Computed values

formula & symmetry & case & theory & result & experiment \\
\hline
SrCO$_{3}$ & R3m & +0.75% uniaxial strain along [0001] & SCAN & average volume per atom 13 Å³/atom & unstrained SrCO3 (Pnma): volume 12.95 Å³/atom (diffraction) \\
ordered Rb$_{0.5}$K$_{0.5}$O & C2/c & - & GGA-PBEsol & one-third of the trace of the high-frequency dielectric tensor 2.743; direction-averaged n(0) 1.656 & - \\